Calculated properties

A15 trimolybdenum silicide (Pm-3n, no. 223), In substitutional on Si, 1 out of 8
functional: HSE06
D(E) averaged from about 0.4 eV below to about 0.4 eV above E_F: 0.396 states/eV per atom

Pd8AgGa2 (C2/m, no. 12)
functional: HSE06
D(E) averaged from about 0.4 eV below to about 0.4 eV above E_F: 0.318 states/eV per atom

Mo3IrPtAl3 (R3, no. 146), neutral Ir-on-Pt antisite defect, 32-atom host supercell, chemical potentials taken from the elemental phases
functional: r2SCAN+SOC
remark: doubtful: it includes the strain energy of another functional's geometry
defect formation energy: -0.06 eV

FeIr2Rh (I4/mmm, no. 139)
functional: HSE06
remark: doubtful: it includes the strain energy of another functional's geometry
E_f: -0.17 eV per atom

ZnSb2 (P21/c), (100) surface, 9.8 Å film
functional: PBEsol
E_vac − E_CBM: 3.81 eV

Ti2W2CrMoCo10 (Imm2)
functional: PBEsol
calculated density: 10.71 g/cm³
nearest-neighbor distance averaged over all atoms: 2.458 Å
cell length a: 5.124 Å
lattice constant b: 8.249 Å
c lattice constant: 8.806 Å
average distance d_avg from Mo to the 12 nearest atoms: 2.571 Å

Hf2Ga2Al (Fdd2, no. 43), (100) face, film 11.6 angstroms in thickness
functional: HSE03
D(E) averaged from about 0.2 eV below to about 0.2 eV above E_F: 0.456 states/eV per atom

Mg3Y3AgCuZn (P3), Al substituting for Zn, 1 in 6
functional: PBEsol
D(E) averaged from about 0.4 eV below to about 0.4 eV above E_F: 0.838 states/eV per atom

Rh3Pt (P63/mmc, no. 194)
functional: PBEsol
volume: 13.9 Å^3/atom

FeCoSi, thin (010)-oriented layer, thickness ~7 Å, Zr replacing the outermost Co atoms
functional: r2SCAN
remark: doubtful
work function Φ: 3.60 eV

dihafnium nitride (P-3m1, no. 164), (10-10) face, film 11.1 angstroms in thickness
functional: r2SCAN
surface formation energy: 2.77 J m⁻²

NbRu2Al (Fm-3m), Mo substituting for Al, 1 in 8
functional: PET-OMat-S (machine-learned potential)
energy of substitution: 2.69 eV

VTe2 (P-3m1), Zr substituting for V, 1 in 9
functional: r2SCAN+rVV10
energy of substitution: -1.77 eV

Pd2Ag7 (P-31m, no. 162), Au substitutional on Ag (next to 10 Ag and 2 Pd), 1 out of 21
functional: PET-OMat-S (machine-learned potential)
energy of substitution: -0.19 eV

BeZnI4 (C2), Se substituting for I, 1 in 24
functional: rVV10
remark: doubtful: it relaxed to a cell whose proportions differ from the given one's by over 8%
energy of substitution: 1.60 eV

delta-tungsten mononitride (P-6m2, no. 187), Ti substitutional on W, 1 out of 18
functional: r2SCAN
energy of substitution: -4.55 eV

In3AlAs4 (R-3m, no. 166)
functional: r2SCAN
cell length a: 3.948 Å
c lattice constant: 38.73 Å

Pd3AgZn (C2/m, no. 12), Li substitutional on Ag, 1 out of 6
functional: r2SCAN
D(E) averaged from about 0.4 eV below to about 0.4 eV above E_F: 0.385 states/eV per atom

PdNb2S6 (C2/m), neutral H interstitial, 27-atom cell, from the pure elements
functional: HSE06
remark: doubtful: it includes the strain energy of another functional's geometry
defect formation energy: 0.07 eV

Sn2TiO4 (P42/mbc, no. 135), Ta substitutional on Sn, 1 out of 8
functional: HSE06
remark: doubtful: a missing or small moment may come from starting with too little spin, or none
theoretical widest gap in the density of states around E_F: 0.765 eV
theoretical E_LUMO − E_HOMO: 0.000 eV
measured: Sn2TiO4 (P42/mbc): optical gap 1.5 eV (roughly, the onset of the photovoltage, at an unstated temperature, by surface photovoltage spectroscopy, on a powder)

La5As4S (I4/mmm, no. 139), (110) face, film 12.1 angstroms in thickness
functional: HSE06
theoretical band gap E_g: 0.00 eV

plumbic oxide (Pnma, no. 62)
functional: LDA
D(E) averaged from about 0.4 eV below to about 0.4 eV above E_F: 0.524 states/eV per atom

Mg2CdZn5O8 (Pm, no. 6)
functional: AM05
hole effective mass (harmonic mean over directions): 0.701 m0
formation energy referenced to the Pm phases of Mg3Zn5O8 and Cd3Zn5O8: -0.668 meV atom⁻¹

HfPd2Cu (I4/mmm, no. 139), (100) face, film 5.9 angstroms in thickness
functional: r2SCAN+SOC
work function Φ: 4.30 eV